Calculated properties

[PET-MAD-S 1.6 (machine-learned potential)] Al6P2As3Sb in No. 8: volume = 23.1 Å³/atom
[SCAN] GeHfO4 (10-10) surface in No. 186, 5.2 Å film: computed band gap = 1.49 eV
[DFT (r2SCAN)] intermetallic Li2AuGa (110) surface in No. 216, 8.7 Å film: mean distance to the nearest neighbour = 2.596 Å, distance between the film's outermost nuclei = 6.773 Å, shortest distance between two atoms = 2.550 Å
[DFT (LDA)] wurtzite AlP in P63mc, (11-20) surface, 9.7 Å film: ionization energy = 5.96 eV
[DFT-PBEsol] Ga3Al3P4Sb2 in No. 25, Te_Sb (next to 4 Ga), 1 in 4: substitution energy = 0.39 eV
[rev-vdW-DF2] tungsten disulfide in No. 194, 2D sheet, 1 layer (remark: doubtful: it includes the strain energy of another functional's geometry): formation energy = -0.95 eV/atom
[HSE06@PBE] monoclinic InGaO3 (100) surface in No. 12, 19.1 Å film: electron affinity = 4.59 eV
[MACE-MPA-0 (machine-learned potential)] BaSr2PbO (barium strontium lead oxide) in No. 123: transverse speed of sound in a polycrystal = 2.184 km/s, elastic Debye temperature = 231.3 K
[HSE06@PBE] α-As2Te3 in C2/m, (100) surface, 13.9 Å film: computed band gap = 0.88 eV; vs measured: bulk As2Te3 (C2/m): band gap = 1.0 eV (298 K)
[DFT-PBEsol] Ga5AsSb4 in I-4, (100) surface, 14.3 Å film: ionization energy = 4.82 eV
[DFT-PBE] wurtzite cadmium sulfide (11-20) surface, 10.3 Å film: electron affinity = 4.26 eV; vs measured: CdS (P63mc): electron affinity = 4.5 eV (approximate value)
[SCAN] manganese disulfide in No. 205, V_Mn⁰, 24-atom cell, Mn-rich (remark: doubtful: it includes the strain energy of another functional's geometry): formation energy = 2.15 eV
[DFT-PBEsol] CdHgZnTe3 (cadmium mercury zinc telluride) in No. 156, V_Hg⁰, 24-atom cell (remark: doubtful: the moment doesn't fit the electron count, so bands are partly filled on this k-mesh): net spin moment of the cell = 0.641 μB, largest spin moment on one atom = 0.051 μB
[PBE+D3] AgLiS (silver lithium sulfide) in No. 63, (100) surface plane, 6.8 Å film: ionization energy = 4.90 eV
[PBE+rVV10L] bismuth telluride in No. 166, 2D sheet, 2 layers: electron affinity = 4.55 eV; vs measured: Bi2Te3 (R-3m): electron affinity = 5.2 eV
[DFT-PBE] intermetallic RhPb2 (101) surface in No. 140, 11.2 Å film: density of states within about 0.2 eV of the Fermi level = 0.672 states/eV per atom
[HSE06@PBE] tellurium dioxide, (001)-oriented film, about 9 Å thick, with Si for the outermost Te: computed smallest direct gap = 4.980 eV
[DFT (r2SCAN)] Sn3SSe5 in R3, sheet, 2 layers (remark: doubtful): ionization energy = 6.29 eV
[DFT-PBE] ordered Sn0.25Ge0.75 (11-20) surface in No. 160, 6.4 Å film, hydrogen-capped: electron affinity = 3.75 eV
[DFT (r2SCAN)] Nb2CIn MAX phase, Mo_Nb, 1 in 16: density of states within about 0.4 eV of the Fermi level = 0.435 states/eV per atom
[DFT-PBEsol] zirconia (100) surface in No. 29, 10.5 Å film: mean distance to the nearest neighbour = 2.029 Å, distance between the film's outermost nuclei = 9.797 Å, shortest distance between two atoms = 2.019 Å
[DFT-PBE] ordered Sr0.5Ca0.5HfO2F2 in No. 6: mean electron effective mass = 1.77 m_e
[GFN1-xTB (tight binding)] ordered W0.5Mo0.5S1.5Se0.5 in No. 160 (remark: doubtful: it relaxed to a cell whose proportions differ from the given one's by over 8%): computed widest gap near the Fermi level = 0.722 eV, computed gap between filled and empty levels = 0.722 eV
[DFT-PBEsol] platinum disulfide in No. 164, 2D sheet, 2 layers: computed band gap = 0.72 eV; vs measured: PtS2 (1T layered, P-3m1): band gap = 1.03 eV (few layers, film, 3.8 nm, 77 K, STS)